GW (G₀W₀@PBE) gives wurtzite aluminum arsenide a calculated smallest direct gap of 2.458 eV. In experiments on AlAs (F-43m), the smallest direct gap is 3.13 eV (Γ point). GW (G₀W₀@PBE) gives TiPtSi (F-43m) (on the lattice of TiNiSi) a calculated smallest direct gap of 2.692 eV. rSCAN predicts that InAlN2 (P3m1) has a calculated smallest direct gap of 1.409 eV. As measured, Al0.5In0.5N (alloy, wurtzite, P63mc) has an optical gap of 2.56 eV (film, sputtered on sapphire, degenerate n-type 10^20-10^21 cm-3, Burstein-Moss shifted). HSE06@PBE gives Ga3AlAs3Sb (Amm2) a calculated smallest direct gap of 0.954 eV. PBEsol gives Li3AgH4 (R-3m) a calculated smallest direct gap of 1.068 eV. PBE predicts that a sheet of In4TeSe2S has a calculated smallest direct gap of 1.605 eV. PBE predicts that CuPt-ordered InAlP2 (-1.5% biaxial strain in the (0001) plane) has a calculated smallest direct gap of 1.437 eV. When Al0.5In0.5P (alloy, F-43m) is measured, the smallest direct gap is 2.69 eV (film, 5 K). GW (G₀W₀@PBE) predicts that cubic zinc sulfide (+1.5% biaxial strain in the (110) plane) has a calculated smallest direct gap of 3.202 eV. In experiments on unstrained ZnS (cubic, F-43m), the band gap is 3.68 eV (298 K).